Calculated properties

## As2 Cs1 Cu1 Pt9 Si1 in Pmma, No. 51
r2SCAN results
compression modulus: 96 GPa

## V6ReFe3 in R-3m
r2SCAN results
compression modulus: 181 GPa

## Al3 K2 Na1 Sn15 in P1, No. 1
r²SCAN+rVV10 results
compression modulus: 41 GPa

## Fe1 O8 Pt2 Sb1 in Immm, No. 71
r²SCAN+U results
compression modulus: 234 GPa

## As1 Sb9 Si1 Zn11 in P1, No. 1
r2SCAN results
compression modulus: 59 GPa

## NaHoF4 in C2
r2SCAN results
compression modulus: 73 GPa

## CrNbO4 in P2/c
r²SCAN+U results
compression modulus: 216 GPa
observed: CrNbO4 (alloy, P42/mnm): bulk modulus 180 GPa

## Nb2 O6 Ta1 Y1 in C2221, No. 20
r2SCAN results
compression modulus: 172 GPa

## Cd3 Na2 O6 Sn1 in P3112, No. 151
r2SCAN results
compression modulus: 111 GPa

## Al14 Ga4 Li1 Mg1 Sc2 Zn2 in P4mm, No. 99
r2SCAN results
compression modulus: 82 GPa

## SrNiO3 in C2/m
r²SCAN+U+rVV10 results
compression modulus: 130 GPa

## Sr5La19Bi3S29 in P1
r2SCAN results
compression modulus: 64 GPa

## Ru1 Si1 Zr1 in P-62m, No. 189
r2SCAN results
compression modulus: 203 GPa

## Mg1 Te2 Tl2 in P-3m1, No. 164
r²SCAN+rVV10 results
compression modulus: 25 GPa

## Cd2 O8 Pb3 in P63mc, No. 186
r2SCAN results
compression modulus: 104 GPa

## Lu3 N4 Zr1 in Pm-3m, No. 221
r2SCAN results
compression modulus: 208 GPa

## YRhTe in F-43m
r2SCAN results
compression modulus: 106 GPa

## ordered Mg0.5Zn0.5BeS2 in I-4, No. 82
r²SCAN+rVV10 results
compression modulus: 83 GPa

## B2 Ta1 in I41/amd, No. 141
r2SCAN results
compression modulus: 321 GPa
observed: B2 Ta1 (AlB2-type hexagonal, P6/mmm): bulk modulus 336.3 GPa (powder, equation of state from high-pressure X-ray diffraction)

## Ga3 Pt3 Si4 in Im-3m, No. 229
r2SCAN results
compression modulus: 153 GPa

## LaIr3SiB in P-6m2
r2SCAN results
compression modulus: 225 GPa

## O6 Pb1 Si2 in P-31m, No. 162
r²SCAN+rVV10 results
compression modulus: 224 GPa

## O7 Ti1 V2 in Pna21, No. 33
r²SCAN+U results
compression modulus: 38 GPa

## Hf1 Pt1 S4 in P2/m, No. 10
r²SCAN+rVV10 results
compression modulus: 39 GPa

## Al1 Be4 Cu1 in F-43m, No. 216
r2SCAN results
compression modulus: 132 GPa

## Ag3 Li1 P4 Si2 in C2, No. 5
r2SCAN results
compression modulus: 82 GPa

## Ag1 As3 Ca2 Ni2 O12 in C2/c, No. 15
r²SCAN+U results
compression modulus: 112 GPa

## Se1 Te1 Ti1 in P3m1, No. 156
r²SCAN+rVV10 results
compression modulus: 33 GPa

## chalcopyrite CdSnP2
r2SCAN results
compression modulus: 65 GPa

## Ge3 Mn5 N14 Zn6 in R3, No. 146
r2SCAN results
compression modulus: 172 GPa

## K2TiTeO6 in Fm-3m
r2SCAN results
compression modulus: 173 GPa

## Al2 Hf1 O5 in Cmcm, No. 63
r2SCAN results
compression modulus: 178 GPa